Calculated properties

| crystal | space group | case | theory | remark | result | experiment |
|---|---|---|---|---|---|---|
| bcc Fe | Im-3m | neutral Fe vacancy, 32-atom cell, from the pure elements | r2SCAN+rVV10 | doubtful: it includes the strain energy of another functional's geometry | ΔEf 1.97 eV | Fe (Im-3m): vacancy formation energy = 154 kJ/mol |
| Hf7TaC5 | #8 | - | DFT-PBEsol | - | density 13.03 g/cm³; average nearest-neighbour interatomic distance 2.216 angstrom; a 11.07 angstrom; length of lattice vector b 6.488 angstrom; lattice parameter c 6.496 angstrom; β (conventional cell) 125.5 ° | - |
| LiMg2Sn | #8 | (010) facet, 10.0 Å film | DFT (LDA) | - | electronic density of states near the Fermi level (within about 0.2 eV) 0.361 states/eV per atom | - |
| scheelite-type ZrGeO4 | - | - | MACE-MPA-0+D3(BJ) (machine-learned potential) | - | heat of formation -2.77 eV atom⁻¹ | - |
| ordered Ga0.5In0.5P | #12 | arsenic atom occupying a phosphorus lattice site, 1 in 18 | DFT (LDA) | doubtful: it includes the strain energy of another functional's geometry | energy of substitution 0.01 eV | - |
| CuAgCl2 | #115 | - | DFT-PBE | - | density 4.291 g/cm³; average nearest-neighbour interatomic distance 2.422 angstrom; average distance between Cu and its 4 nearest neighbours 2.355 angstrom; average distance between Ag and its 4 nearest neighbours 2.621 angstrom | - |
| HfZrSe3Te | Pm | sheet, 3 layers | PBE+D3(BJ) | doubtful | electronic density of states near the Fermi level (within about 0.2 eV) 0.129 states/eV per atom | - |
| GaAl4PSb4 | #160 | - | MACE-MPA-0+D3(BJ) (machine-learned potential) | - | elastic tensor component C44 23.94 GPa; ν (Hill average) 0.318; Vickers hardness HV from an empirical formula 4.017 GPa; polycrystalline longitudinal sound velocity 4.813 km s⁻¹; transverse sound velocity vt of the polycrystalline aggregate 2.487 km s⁻¹; Debye characteristic temperature from elastic data 276.8 K | - |
| ScTaInC | #187 | - | DFT-PBE | - | heat of formation -0.59 eV atom⁻¹ | - |
| β-Cu2P2O7 | #12 | - | DFT-PBE | - | magnetic moment 0.17 Bohr magnetons per atom | - |
| monoclinic ZrO2 | #14 | - | HSE06@PBE | - | calculated largest gap near EF 5.559 eV; calculated E_LUMO − E_HOMO 5.559 eV | band gap = 5.5 eV |
| α-Sn | #227 | (111) facet, 7.5 Å film, hydrogen-capped | DFT-PBEsol | - | E_vac − E_CBM 4.38 eV | - |
| ordered Sn0.25Si0.25Ge0.5 | #156 | bismuth atom occupying a tin lattice site (site 3 of 3), 1 in 9 | DFT-PBE | - | calculated E_LUMO − E_HOMO 0.000 eV | - |
| Si3GeSn2 | #156 | neutral silicon vacancy (next to 3 Ge and 1 Si), 24-atom cell, from the pure elements | PET-OMat-S (machine-learned potential) | - | ΔEf 1.70 eV | - |
| ScAlO3 perovskite | Pnma | Ga substituting for Sc, 1 in 8 | PET-OMat-S (machine-learned potential) | - | energy of substitution 4.80 eV | - |
| D022 TaAl3 | - | - | DFT-PBE | - | electronic density of states near the Fermi level (within about 0.2 eV) 0.164 states/eV per atom; mean Fermi speed 3.468 10⁵ m/s | - |
| PtBiTe | #198 | neutral antisite bismuth on the platinum sublattice, 24-atom cell, from the pure elements | PET-OMAD-S (machine-learned potential) | - | ΔEf 2.18 eV | - |
| Na2CuTiS4 | P-6m2 | neutral Cu-on-S antisite (next to 3 Cu), 32-atom cell | vdW-DF-cx | - | electronic density of states near the Fermi level (within about 0.4 eV) 0.484 states/eV per atom | - |
| ordered Hf0.5Ti0.5Si | #166 | - | DFT-r2SCAN | doubtful | electronic density of states near the Fermi level (within about 0.2 eV) 0.156 states/eV per atom | - |
| RbReN2F2 | C2/c | - | PET-MAD-S 1.6 (machine-learned potential) | - | heat of formation -1.28 eV atom⁻¹ | - |
| ordered In0.5Al0.5N | #8 | (010) facet, 5.0 Å film | DFT-PBEsol | - | E_vac − E_CBM 4.47 eV | - |
| Cu | - | (111) surface slab, about 10 Å thick, with Ni for the outermost Cu | DFT-r2SCAN | - | magnetic moment 0.28 Bohr magnetons per atom | - |
| Fe2Co | Fmmm | (010) surface, 4.0 Å film | DFT-PBE | - | electronic density of states near the Fermi level (within about 0.2 eV) 0.793 states/eV per atom; spin polarisation in the vicinity of the Fermi level -57.46 %; maximum spin magnetic moment on a single atom 2.787 Bohr magnetons | - |
| AlSb | - | (110) surface slab, about 9 Å thick, with P for the outermost Sb | DFT-r2SCAN | - | IP 5.29 eV | - |
| chalcopyrite AgGaS2 | I-42d | (110) surface, 4.1 Å film | HSE06+D3(BJ)-ATM | - | calculated bandgap energy 3.52 eV | bulk AgGaS2 (I-42d): band gap = 2.62 eV (298 K) |
| HfZrCN | #160 | (11-20) facet, 9.7 Å film | DFT-PBEsol | doubtful | electronic density of states near the Fermi level (within about 0.2 eV) 0.363 states/eV per atom | - |
| wurtzite AlN | P63mc | - | DFT-PBEsol | - | a 3.115 angstrom; lattice parameter c 4.989 angstrom | a = 3.11 Å (hP4) |
| MgZnBiSbN4 | #119 | - | MACE-MPA-0 (machine-learned potential) | - | atomic volume 13.1 Å³ per atom | - |
| YScInN3 | Imm2 | - | DFT-PBEsol | - | calculated bandgap energy 1.13 eV | - |
| 1T-SnSe2 | P-3m1 | sheet, 3 layers | r2SCAN+rVV10 | - | E_vac − E_CBM 5.32 eV | SnSe2 (P-3m1): electron affinity = 5.18 eV (n-type) |
| rhombohedral Bi2Se3 | - | - | GFN1-xTB (tight binding) | - | incompressibility 50 GPa | bulk modulus = 32.9 GPa (powder, equation-of-state fit) |
| CoPtNi2Si4 | #11 | (100) facet, 7.7 Å film | DFT (LDA) | doubtful: it includes the strain energy of another functional's geometry | surface energy γ 2.01 J m-2 | - |